Simulation summary

| Compound | Symmetry | System | experimental value | Theory | Average volume per atom [Å^3/atom] |
|---|---|---|---|---|---|
| wurtzite magnesium telluride | P6_3mc | - | volume 33.00 Å³/atom (diffraction) | PET-OMat-S+D3(BJ) (machine-learned potential) | 33.0 |
| Ta4Ru3Al | P4/mmm | - | - | HSE06 | 16.1 |
| indium(II) oxide | I4/mmm | - | - | PET-OMAD-S (machine-learned potential) | 18.2 |
| ZnAg3 | Pm-3m | - | - | PBEsol | 16.0 |
| Mg2Zn2S3Te | R3m | +0.75% biaxial strain parallel to (0001) | - | PBEsol | 23.3 |
| niobyl arsenate | P4/n | - | - | r2SCAN | 12.6 |
| SrPt2Al | R-3m | - | - | optB88-vdW | 22.2 |
| β-anhydrous oxalic acid | - | - | volume 9.65 Å³/atom (192 K, diffraction) | HSE06+D3(BJ) | 9.7 |
| Sr3Sc2Cu2O5Te2 | I4/mmm | - | - | MACE-MPA-0+D3(BJ) (machine-learned potential) | 17.0 |
| Pt5Mg | P4/mmm | - | - | MACE-MPA-0 (machine-learned potential) | 15.6 |
| MgCoNi2C | P4/mmm | - | - | PET-OMat-S (machine-learned potential) | 10.9 |
| phosphorus(III) chloride | P6_3 | at 0.5 GPa | - | PBEsol+D3(BJ) | 24.7 |